Calculated properties

Compound & Symmetry & Case & Theory & Remark & Result & expt. \\
\hline
KNaAu2Te2 & Amm2 & - & vdW-DF & - & calculated min. direct gap 1.892 eV & - \\
GeSi5 & I-4m2 & at 1 GPa & HSE & - & calculated min. direct gap 1.179 eV & - \\
Cs2ZrSe3 & Cmcm & - & AM05 & - & calculated min. direct gap 1.414 eV & - \\
Sc2InN3 & Immm & +1.6% biaxial strain in the (010) plane & HSEsol & - & calculated min. direct gap 2.691 eV & - \\
MgGeN2 & I-42d & - & M06-SX & - & calculated min. direct gap 4.420 eV & MgGeN2 (Pna21): band gap = 4.28 eV (film, optical transmittance) \\
MgCdZn5Te7 & R3m & - & DD-PBE0 & - & calculated min. direct gap 1.749 eV & - \\
HgGa4P4S & R3m & - & HSE & - & calculated min. direct gap 2.061 eV; mh* (harmonic average over directions) 0.239 m_0 & - \\
SnGeSi & Imm2 & - & r2SCAN+SOC & - & calculated min. direct gap 0.217 eV & - \\
Al2PAs & P2_1/m & in the unit cell of Ga2PAs & GW (G0W0@PBEsol) & - & calculated min. direct gap 0.775 eV & - \\
AgInTe2 & I-42d & +0.75% uniaxial strain along [110] & r²SCAN & - & calculated min. direct gap 0.538 eV & unstrained AgInTe2 (I-42d): smallest direct gap = 1.12 eV (300 K, absorption) \\
ScTiNO2 & I212121 & - & HISS & - & calculated min. direct gap 3.552 eV; mh* (harmonic average over directions) 0.796 m_0 & - \\
β-cristobalite-type GeO2 & I-42d & - & DD-RSH-CAM & - & calculated min. direct gap 8.829 eV & GeO2 (rutile, P42/mnm): band gap = 4.6 eV (single crystal, spectroscopic ellipsometry) \\
SrZn2As2 & P-3m1 & - & SOGGA11-X & - & calculated min. direct gap 2.706 eV & - \\
Cd3Hg2SeTe4 & I-4m2 & - & HSE & - & calculated min. direct gap 0.734 eV & - \\
LuTiNO2 & I2_12_12_1 & - & HSE & - & calculated min. direct gap 2.815 eV; mh* (harmonic average over directions) 0.807 m_0 & - \\
LuBiO2I2 & P4mm & - & HSE06+D3(BJ) & - & calculated min. direct gap 3.277 eV; mh* (harmonic average over directions) 0.583 m_0; Hill shear modulus 29.00 GPa; isotropic Young's modulus in the Voigt–Reuss–Hill (VRH) scheme 71.18 GPa; C11 134.0 GPa; C12 40.95 GPa & - \\
Ti3Pt3Ge2C & I-4m2 & - & HSE & - & calculated min. direct gap 1.324 eV & - \\
3R-InSe & - & -2.4% [11-20] uniaxial strain & r2SCAN+D4 & - & calculated min. direct gap 0.980 eV & unstrained InSe (rhombohedral, R3m): smallest direct gap = 1.35 eV \\
AgGaCl3Br & P1 & - & GW (G0W0@HSE06) & - & calculated min. direct gap 6.132 eV & - \\
BiSbO4 & I4_1/a & in the unit cell of BiVO4 & DD-r2SCANH & - & calculated min. direct gap 4.435 eV & - \\
Li3CuAg2At6 & P31m & - & HSE & - & calculated min. direct gap 2.159 eV; mh* (harmonic average over directions) 0.482 m_0 & - \\
Be3Hg2ZnSe6 & P3m1 & - & LC-ωPBE & - & calculated min. direct gap 5.641 eV & - \\
Sb2ScAlO6 & R3m & +1.5% shear deformation between [1-100] and [0001] & HSE & - & calculated min. direct gap 4.465 eV & - \\
Rb2KTlI4 & P2/m & +1.2% uniaxial strain along [100] & HSE & - & calculated min. direct gap 4.308 eV & - \\
tetragonal BaO2 & I4/mmm & - & DD-r2SCANH & - & calculated min. direct gap 5.151 eV & - \\
Ca3Cd2Cu2As4 & P-3m1 & (11-20)-plane biaxial strain: -0.75% & HISS & - & calculated min. direct gap 1.346 eV; strain energy Es 0.968 meV atom⁻¹; average of the two in-plane principal stresses (tension taken as positive) -0.965 GPa & - \\
Na2SnGeI6 & R3 & - & HISS & doubtful: this method may have relaxed the cell to another structure than the given one & calculated min. direct gap 2.799 eV & - \\
Ti3GeO8 & P-4m2 & - & MS-B86bl & - & calculated min. direct gap 2.745 eV & - \\
CaMg5As4 & P-3m1 & - & r2SCAN+rVV10 & - & calculated min. direct gap 1.909 eV & - \\
In6AlAs7 & I-4m2 & on the lattice of In6AlP7 & HSE & - & calculated min. direct gap 1.260 eV & - \\
In5GaAs3P3 & P3m1 & - & r2SCAN0 & - & calculated min. direct gap 1.579 eV & - \\
TiSiC2 & P-4m2 & -1.5% [110] uniaxial strain & DFT-LDA & - & calculated min. direct gap 0.280 eV & - \\